Computed values

DFT-r2SCAN predicts that Ti₅Pd [Cmmm] has a lowest zone-centre optic mode frequency (negative when imaginary) of 63.67 cm-1.

rSCAN gives HfZrN2 [P4/mmm] a density of states within about 0.2 eV of the Fermi energy of 0.303 states/eV per atom, a mean Fermi speed of 10.26 10⁵ m/s and a total-energy difference E − E_P63/mmc of 68.77 meV per atom.

DFT-HSE06 gives MgPtPdAl [F4̄3m] a bulk elastic modulus of 148 GPa.

DFT-HSE06 gives Al₅Bi₂AsSe₃ [Pmm2] a calculated electronic band gap of 1.08 eV.

MACE-MPA-0 (machine-learned potential) predicts that Mn₂AlSi₂ [P3̄m1] (remark: not the ground state) has a V/N of 13.7 Å³/atom.

DFT (LDA) gives AgGaTe₂O₈ [C2/m] (remark: doubtful: it includes the strain energy of another functional's geometry) a formation energy from the elements of -1.11 eV per atom.

DFT-HSE06 predicts that V₂C (divanadium carbide) [R3̄m] (at the lattice parameters of Mo₂C) (remark: without LO-TO splitting) has a top zone-centre optical mode of 635 cm-1.

In the lab, unstrained Ge3N4 (Fd-3m) shows a highest zone-centre phonon of 854 cm⁻¹ (polycrystal, Raman). DFT-HSE06 predicts that γ-germanium(IV) nitride (+2% strain along the [001] axis, no transverse cell relaxation) (remark: without LO-TO splitting) has a top zone-centre optical mode of 851 cm-1.

MACE-MPA-0 (machine-learned potential) predicts that LaRh₂B₂C [I4/mmm] (remark: without LO-TO splitting) has a top zone-centre optical mode of 1206 cm-1.

DFT-r2SCAN predicts that HfTi2Ru3Al6 [Imm2] has a V/N of 14.8 Å³/atom.

optB86b-vdW predicts that Pb₄SSe₂Te [Pmm2] (remark: doubtful: the gap is so narrow that the bands may be inverted) has a m_e* of 0.15 m₀.

DFT-r2SCAN predicts that AgB [I4/mmm] has a basal-plane ρλ of 9.711 10⁻¹⁶ Ω m² and a ρλ along the c-axis of 17.71 10⁻¹⁶ Ω m².